Calculated properties

- Co2NiCuAl4 (Amm2), neutral N interstitial, 32-atom cell: HISS density of states within about 0.4 eV of the Fermi level 0.261 states/eV per atom
- BaSe3 (Cmcm): HSE calculated widest gap near the Fermi level 1.076 eV, calculated gap between filled and empty levels 1.076 eV; vs experiment: BaSe3 (P-421m): band gap 1.6 eV (powder, optical absorption edge)
- Mn3Ge (P63/mmc), (0001) surface, 8.2 Å film: GGA-PBEsol density of states within about 0.2 eV of the Fermi level 1.493 states/eV per atom, spin polarisation near the Fermi level 30.79 %, largest spin moment on one atom 2.080 μB
- GaB$_2$N$_3$ (Amm2): HSE mean electron effective mass 0.54 m_e